First-principles data

[hybrid DFT (HSE06)] Bi2Al2Ca in R-3m, rhombohedral: V/N = 30.4 Å³/atom
[DFT (PBEsol)] Sn4CuPd2 in R-3m, rhombohedral, (10-10) plane strained biaxially by -1.6%: V/N = 20.2 Å³/atom
[DFT-LDA] Nb6CN5 in P-31m, trigonal: V/N = 10.3 Å³/atom
[r²SCAN-L] Ti2GeO in R3m, rhombohedral: V/N = 12.8 Å³/atom
[DFT (PBEsol)] rubidium tetrachlorochromate(II) (Rb2CrCl4) in I4/mmm, tetragonal: V/N = 27.6 Å³/atom; vs measured: volume = 29.78 Å³/atom (diffraction)
[DFT (r2SCAN)] SnHf2Sb3 in P-4m2, tetragonal: V/N = 23.8 Å³/atom
[DFT-LDA] KGaH2 in Cmcm: V/N = 16.4 Å³/atom
[MS0] ordered K0.75Rb0.25ClF in Amm2, orthorhombic: V/N = 23.0 Å³/atom